Sr2SbH [P4/nmm] / TASK / directionally averaged hole effective mass (harmonic mean) 0.600 m_0
titanium tin platinum selenide (TiSnPt3Se10) [P3m1, #156], P = 1.5 GPa / rVV10 (remark: without LO-TO splitting) / highest phonon wavenumber at q = 0 (without LO–TO splitting) 255 1/cm
MoPt8 intermetallic [I4/mmm, #139] / PET-OMat-S (machine-learned potential) / K0 247 GPa
BaRh [P63/mmc] / MACE-MPA-0 (machine-learned potential) / heat of formation -0.1 eV per atom
La3AuGa2 intermetallic [P4/mmm, #123], (001) plane strained biaxially by -2.25% / r2SCAN / mean atomic volume 26 Å3/atom
Cd3ZnSe3Te [Cm] / HSE06 / calculated direct band gap 1.328 eV
ScTiMn4 intermetallic [F-43m, #216] / SevenNet-0 (machine-learned potential) / lowest ω_opt(Γ) (< 0 if imaginary) 127.6 1/cm
MgNbIrZn intermetallic [F-43m, #216] / HSE06 / calculated bandgap 0.4 eV
iron gallium selenide (FeGa2Se4) [P-42m, #111] / r2SCAN (remark: not the ground state) / mean atomic volume 24 Å3/atom
Nb1 O4 Sb1 [Cmc2_1, #36], (001) plane strained biaxially by -1.6% / HSE06 / lowest ω_opt(Γ) (< 0 if imaginary) 67.96 1/cm
Rb2I2BrCl [P-1], 2 + 2 superlattice / PBEsol / total (electronic + ionic) dielectric constant 8
Ca2Au3Ga intermetallic [Pmm2, #25] / HSE06 / mean atomic volume 23 Å3/atom
cesium rubidium gold phosphide (Cs3RbAu2P2) [Pm, #6], (001) plane strained biaxially by -1.5% / r2SCAN / a-axis length 6.399 angstrom / unit-cell edge length b 6.547 angstrom / lattice constant c 6.872 angstrom / ρ 5.744 g/cm³ / ⟨dNN⟩ 3.007 angstrom / min. P–1NN distance 2.401 angstrom
KNbTe2 [P-6m2] / PET-OMat-S (machine-learned potential) / K0 45 GPa
lithium strontium selenide (Li2SrSe2) [P-3m1, #164] / WC / directionally averaged hole effective mass (harmonic mean) 0.501 m_0
Ca6Mg3CdAl2 intermetallic [I4mm, #107] / PBEsol / heat of formation -0.2 eV per atom
copper indium aluminum sulfide (Cu2InAlS4) [I-4, #82] / PET-MAD-S 1.6 (machine-learned potential) / mean atomic volume 20 Å3/atom
Hf1 S1 Se1 [P3m1, #156] / r2SCAN+D3(BJ) (remark: without LO-TO splitting) / highest phonon wavenumber at q = 0 (without LO–TO splitting) 322 1/cm
aluminum phosphide (AlP) [P4_2/mnm, #136] / PET-OMat-S (machine-learned potential) / mean atomic volume 22 Å3/atom
zirconium sulfide (Zr2S) [P6_3/mmc, #194] / r2SCAN / mean atomic volume 20 Å3/atom
SrPdAg4 intermetallic [P-6m2, #187] / vdW-DF-cx / heat of formation -0.3 eV per atom
TiCoAl2 intermetallic [Cmmm, #65] / HSE06 / calculated bandgap 0.0 eV
F2 O6 P2 Zr1 [P-3m1, #164] / rVV10 / mean atomic volume 14 Å3/atom
Be1 Cd1 Se1 Te1 [P3m1, #156] / PBEsol / lowest ω_opt(Γ) (< 0 if imaginary) 21.44 1/cm
HBr phase III, P = 1.5 GPa / optB86b-vdW / mean atomic volume 19 Å3/atom [measured: HBr (Cmc21) at ambient pressure: volume = 23.36 Å³/atom (diffraction)]
strontium zinc phosphide (SrZn2P2) [I4/mmm, #139] / SOGGA11 / mean atomic volume 21 Å3/atom
Ru4PdSi5 [P4/mmm] / PET-MAD-S 1.6 (machine-learned potential) / elastic modulus C44 76.26 GPa / Voigt-Reuss-Hill Poisson ratio ν_VRH 0.328 / polycrystalline longitudinal sound velocity 6.097 km/s / isotropic aggregate VS 3.087 km/s / Debye temperature ΘD from the average sound velocity 441.5 K
TiCu3 [Pm-3m] / WC / N(E) within ~0.4 eV of EF 1.338 states/eV per atom / DOS spin polarization near EF 15.64 % / largest on-site spin moment 0.568 μ_B
Ca2Pd4SiGeP2 [Amm2] / r2SCAN / lowest ω_opt(Γ) (< 0 if imaginary) 81.98 1/cm
S1 Se1 Ti1 [Pmn2_1, #31] / r2SCAN+rVV10 / mean atomic volume 21 Å3/atom
praseodymium nickel silicide (PrNiSi2) [Amm2, #38] / MACE-MPA-0 (machine-learned potential) / lowest ω_opt(Γ) (< 0 if imaginary) 44.90 1/cm
Ti2NbCu3 [P-6m2] / MACE-MPA-0 (machine-learned potential) (remark: doubtful: the cell is unstable against strain in DFT) / elastic modulus C11 128.7 GPa / elastic modulus C12 164.9 GPa / elastic modulus C13 81.71 GPa / elastic modulus C33 192.3 GPa / elastic modulus C44 23.90 GPa